Calculated properties

crystal & space group & measured & method & cell volume per atom [A^3/atom] \\
\hline
Ag₂BeSnTe₄ & I4̄2m, #121 & - & r2SCAN+rVV10 & 30 \\
BeAl₂SiN₄ & I4̄, #82 & - & r2SCAN+rVV10 & 9 \\
NiSb₂O₄ & P4₂/mbc, #135 & volume = 14.79 Å³/atom (diffraction) & r2SCAN+U & 15 \\
CsGd2CuTe4 & C2/m & - & r2SCAN meta-GGA & 35 \\
Cd2Ge2Sb3N & C2 & - & r2SCAN meta-GGA & 26 \\
Fe₂O₃ & Ia3̄, #206 & Fe2O3 (R-3c): volume = 10.04 Å³/atom (diffraction) & HSE06 hybrid DFT & 10 \\
Tl₂BiSbTe₄ & P2/m, #10 & - & r2SCAN+rVV10 & 34 \\
LaAuSb₂ & P4/nmm, #129 & volume = 25.66 Å³/atom (diffraction) & rev-vdW-DF2 & 26 \\
Cu7S4 & Pnma & volume = 15.48 Å³/atom (diffraction) & r2SCAN+rVV10 & 15 \\
Bi₂(SeO₄)(TeO₃)₂ & C2/c, #15 & volume = 14.83 Å³/atom (173 K, diffraction) & r2SCAN+rVV10 & 15 \\
rocksalt YAs & Fm3̄m, #225 & volume = 24.21 Å³/atom (diffraction) & r2SCAN meta-GGA & 25 \\
Ta₃SiTe₆ & Pnma, #62 & - & r2SCAN+rVV10 & 26 \\